Calculated properties

(001)-oriented F1 O2 Rb1 S1 surface (P2_1/m, monoclinic), 13.6 Å film | GGA-PBEsol | ionisation energy: 6.29 eV
(001)-oriented rutile SnO2 surface (P4_2/mnm, tetragonal), 6.4 Å film | revPBE+D3(BJ) | ionisation energy: 7.08 eV [experiment: SnO2 (P42/mnm): ionisation energy = 7.9 eV]
(110)-oriented Ga1 P1 surface, 15.4 Å film | GGA-PBEsol | ionisation energy: 5.29 eV [experiment: ionisation energy = 5.95 eV ((110) face)]
Bi4 Br1 Cl3 O4 (Amm2, orthorhombic), nanosheet, 2 layers | HSE06 hybrid DFT | ionisation energy: 8.06 eV
(311)-oriented Ca1 Cl2 surface (Fm-3m, cubic), 10.0 Å film | GGA-PBEsol | ionisation energy: 7.97 eV
Al1 As1, (10-10)-oriented film, about 14 Å thick, with N for the outermost As | DFT-LDA | ionisation energy: 4.93 eV
(100)-oriented K1 La1 O6 Ti2 surface (I-42m, tetragonal), 10.9 Å film | vdW-DF-cx | ionisation energy: 6.26 eV
CdSnCl4 (C2/m), sheet, 1 layer | rev-vdW-DF2 | ionisation energy: 6.95 eV
(110)-oriented Cd1 Te1 surface, 4.6 Å film | GGA-PBEsol | ionisation energy: 5.36 eV [experiment: ionisation energy = 5.8 eV ((110) face)]
(110)-oriented B1 BaO surface, 11.7 Å film | GGA-PBE | ionisation energy: 2.68 eV [experiment: BaO (Fm-3m): ionisation energy = 5 eV (photoemission threshold)]
SiGe (Pmma), (100) surface, 9.9 Å film, hydrogen-capped | GGA-PBE | ionisation energy: 4.56 eV
Se1 Te1 W1 (P-3m1, trigonal), nanosheet, 1 layer | PBE+rVV10L (remark: doubtful) | ionisation energy: 5.30 eV